Computed values

RhPt2Zn in Cmmm, orthorhombic, -1.5% (001) biaxial strain by r2SCAN meta-GGA -> volume 14 Å³/atom
Mg2CaBN3 in P63/mmc, hexagonal, -1.5% (0001) biaxial strain by HSE06 hybrid DFT -> volume 14 Å³/atom
TiZnIn2 in P4/mmm, tetragonal by PET-OMAD-S (machine-learned potential) -> volume 18 Å³/atom
wurtzite AlN in P63mc, hexagonal, -2.4% (10-10) biaxial strain by MEAM (force field) -> volume 10 Å³/atom [expt.: unstrained AlN (P63mc): volume = 10.43 Å³/atom (diffraction)]
Ti2Zr2N3 in C2/m, monoclinic by SOGGA -> volume 12 Å³/atom
IrAg7 in Fm-3m, cubic, +1.5% (001) biaxial strain by r²SCAN+SOC -> volume 17 Å³/atom
HgTe in F-43m, at 4 GPa by HSE06 hybrid DFT -> volume 33 Å³/atom [expt.: HgTe (F-43m) at ambient pressure: volume = 33.85 Å³/atom (diffraction)]
TlBiS2 in R-3m, at 0.5 GPa by SCAN -> volume 27 Å³/atom [expt.: TlBiS2 (R-3m) at ambient pressure: volume = 26.59 Å³/atom (295 K, diffraction)]
NaScO2 in I-42d, tetragonal by DFT (PBEsol) -> volume 15 Å³/atom [expt.: NaScO2 (R-3m): volume = 11.77 Å³/atom (diffraction)]
Na2LiAg3C6 in R32, +0.75% uniaxial strain along [11-20] by r2SCAN meta-GGA -> volume 20 Å³/atom
Cd4S2SeTe in R3m, rhombohedral, uniaxial strain ε = +1.5% along [1-100] by r²SCAN0+SOC -> volume 28 Å³/atom
Y4ZrNbZn6 in C2/m, monoclinic by SG4 -> volume 20 Å³/atom